- Co2PtPd in Pmmm: AM05 magnetic moment 1.10 μB/atom
- HfTi2CrC4 in C2/m: r2SCAN+rVV10 magnetic moment 0.23 μB/atom
- MnAu2Ag6 in P-1, -2% uniaxial strain along [100]: PBEsol+SOC magnetic moment 0.46 μB/atom
- TiAl3-type VPt3: PBEsol magnetic moment 0.12 μB/atom [experiment: saturation moment per atom = 0.025 μB (4.2 K, high-field magnetization to 150 kOe)]
- Mn3Ga in P63/mmc, at 4 GPa: PBEsol (remark: not the ground state) magnetic moment 0.75 μB/atom [experiment: Mn3Ga (D0_22, I4/mmm) at ambient pressure: saturation moment per atom = 0.1 μB]
- Sr2Fe2BiAsN in Cm: r²SCAN magnetic moment 0.01 μB/atom
- Cd2CrAl3O8 in R-3m, +3.38% shear strain between [11-20] and [0001]: HSE06 magnetic moment 0.21 μB/atom
- GaCoF6 in R-3, +1.5% uniaxial strain along [0001]: PBEsol magnetic moment 0.50 μB/atom